Computed values

SmBi3 in Pm-3m, (100) surface
functional: r²SCAN+rVV10
surface energy γ: 0.55 J/m^2

Fe₅Co₂Ni in I4/mmm
functional: r2SCAN meta-GGA
bulk modulus K: 189 GPa

PtVO₄ in Pc
functional: r²SCAN+U
ΔHf: -1.57 eV/atom

Tl₂RuO₄ in Pnma
functional: r²SCAN+U
maximum atomic magnetic moment μ_max: 0.78 μ_B
spontaneous magnetization: 0.00 T
energy gain of the FM state over the most stable alternative spin configuration: -8 meV per magnetic atom

Cd(NH₃)₂Cl₂ in Cmm2
functional: r²SCAN+rVV10
bulk modulus K: 26 GPa

Co2Si3P in P-4m2, spin-orbit: if heavy
functional: r2SCAN meta-GGA
electrical resistivity due to phonon scattering at 300 K in the direction of highest conductivity (r²SCAN plus any spin-orbit coupling correction): 13.82 μΩ-cm
resistivity anisotropy ρ_max/ρ_min (r2SCAN, with any spin-orbit correction): 1.10
phonon-limited resistivity at 77 K from the Ziman formula (r2SCAN, including any spin-orbit correction): 1.54 μΩ-cm
temperature coefficient of the phonon-limited resistivity at 300 K (r2SCAN, with any spin-orbit correction): 0.404 % per K
electron transport relaxation time τtr at 300 K (Drude model, r2SCAN, incl. any SOC correction): 12.5 fs
ħω_p (r2SCAN, incl. any SOC correction): 5.24 eV

RbNb3Se3 in P21/m, wavelength: 633, thickness: 10
functional: r2SCAN meta-GGA
variation of reflectance R with polarisation at 633 nm: 8 points
⟨σ_abs⟩/V over the 400–700 nm band for a small sphere in H₂O: 10.2 μm² per μm³
⟨σ_abs⟩/V over the 700–1350 nm band for a small sphere in H₂O: 7.0 μm² per μm³
⟨ε2^inter⟩ (λ = 800–2500 nm): 7.9

Ag₂BiNi₃O₈ in P4₃32, temperature: 300
functional: Boltzmann equation in PET-OMat, on a structure that the potential relaxed and DFT didn't
average phonon thermal conductivity at 300 K from Boltzmann transport with an ML potential: 1.41 W/m·K
largest principal value of the lattice thermal conductivity tensor at 300 K (machine learning interatomic potential, phonon BTE): 1.41 W/m·K
κL along the lowest-κ direction at 300 K (MLIP, BTE): 1.41 W/m·K
lattice thermal conductivity anisotropy ratio κ_max/κ_min at 300 K (BTE, machine-learned potential): 1.00
MLIP-BTE average κ_lat at 300 K with no isotope scattering: 1.41 W/m·K
mean frequency-normalised phonon linewidth at 300 K from MLIP-based Boltzmann transport: 3.40 %

Al₂BiP in I-42d
functional: r2SCAN meta-GGA
G: 37 GPa
Young's modulus E: 94 GPa

BaSn in Cmcm
functional: r2SCAN meta-GGA
mass density: 5.32 g/cc
signed distance to the hull of all other phases (positive above): -60 meV atom⁻¹
E_coh: 3.50 eV/atom
N(EF): 0.25 per eV per atom

Ru₂TiGe in P4/mmm
functional: r2SCAN meta-GGA
phonon mean free path at 50% cumulative lattice thermal conductivity at 300 K (BTE, r2SCAN): 15.9 nm
four-phonon scattering fraction for heat-carrying modes at 300 K from the Boltzmann transport equation with r2SCAN: 10.0 %
κL(isotopically pure)/κL(natural) − 1 (r2SCAN, 300 K): 15.8 %

Mg₂TaON₂ in P-3m1
functional: r2SCAN meta-GGA
atomic volume: 10.1 Å³/atom

TiW₆Re₃ in P4/nmm
functional: r²SCAN, from the optical spectrum
plasma frequency ωp of the free electrons: 4.08 eV

TiNiSb in P63mc
functional: r²SCAN+rVV10
plasma frequency for light polarized along a: 1.32 eV
ωp,b: 1.32 eV
plasma energy along the c direction: 0.64 eV
largest plasma energy ħω_p along any direction: 1.32 eV

Mg2AsI6Br in C2/m, (021) surface
functional: r2SCAN meta-GGA
surface energy γ: 0.09 J/m^2

(010) Ag₅InSn surface in C2/c
functional: r2SCAN meta-GGA
surface energy γ: 0.86 J/m^2

NaCu₃O₂ in Ibam
functional: r²SCAN+U
magnetic moment: 0.00 μ_B/atom

Ti2TcRu in Fm-3m, spin-orbit: if heavy
functional: anisotropic Eliashberg theory in r²SCAN
anisotropic Eliashberg Tc (r2SCAN, with any spin-orbit correction): 0.0 K

Sc₃ZrC₂N₂ in P4/mmm
functional: r2SCAN meta-GGA
mass density: 4.74 g/cc
signed distance to the hull of all other phases (positive above): 126 meV atom⁻¹
E_coh: 6.69 eV/atom
N(EF): 0.29 per eV per atom

Ba₂HfTiO₆ in Fm-3m
functional: r2SCAN meta-GGA
bulk modulus K: 176 GPa

B₂O₃ in Pbcn, temperature: 300, bands: hse06, doping: 19
functional: r²SCAN's bands fitted to HSE06's (with spin-orbit coupling)
signed HSE06+SOC energy gap of the underlying bands (negative = overlap): 10.58 eV

CaMn₄O₅ in I-4
functional: r²SCAN+U
proportion of the positive part of the thermal expansion coefficient α at 300 K cancelled by phonons with Grüneisen parameter γ < 0, from r2SCAN with a Hubbard U correction: 72 %
mean linear CTE at 300 K (r2SCAN+U, full QHA): 1.8 10⁻⁶/K

LiScTi₂O₆ in Pmc2₁
functional: r2SCAN meta-GGA
atomic volume: 10.2 Å³/atom

Sr5Ge2N6 in C2/c
functional: Meep, on r²SCAN with the gap of HSE06
wire-grid extinction ratio (ER) at λ = 193 nm: 42.1 dB
TM transmittance of the wire-grid polarizer at 193 nm: 27 %

Ho₅CuBi₃ in P6₃/mcm
functional: r2SCAN meta-GGA
remark: 4f levels left out
calculated energy band gap: 0.00 eV

phenacite (Be₂SiO₄)
functional: r²SCAN, from the elastic constants
polycrystalline longitudinal sound velocity: 10.53 km/s
vt (polycrystal): 5.92 km/s
ΘD (elastic): 945 K
experiment: longitudinal speed of sound 10.79 km/s (isotropic average of measured elastic constants), transverse speed of sound 5.74 km/s (isotropic average of measured elastic constants), Debye temperature 939 K (calorimetric, low-temperature heat capacity)

YSc₂Zr₂N₅ in R-3m
functional: r2SCAN meta-GGA
atomic volume: 12.2 Å³/atom

Mn₂Fe₃Ni₃ in P-4m2
functional: r2SCAN meta-GGA
G: 71 GPa
Young's modulus E: 185 GPa

NaPrSeS in P4/mmm
functional: r²SCAN+rVV10
mass density: 4.47 g/cc

Ta₄SiAs₃ in Pmm2
functional: r²SCAN+rVV10
atomic volume: 17.1 Å³/atom

(331) Gd₂Ti₂O₇ pyrochlore surface
functional: r2SCAN meta-GGA
surface energy γ: 1.25 J/m^2

Na3CaB6C6 in P312
functional: r2SCAN meta-GGA
magnetic moment: 0.00 μ_B/atom